{"formula": "chalcopyrite MgSiP2", "xc": "PBE", "calculated bandgap energy [eV]": 1.38, "lab value": "band gap = 2.34 eV (chalcopyrite, UV-vis-NIR transmittance)"}
{"formula": "B1 ZnO", "xc": "PBEsol+U", "calculated bandgap energy [eV]": 0.99, "lab value": "ZnO (P63mc): band gap = 3.35 eV (300 K)"}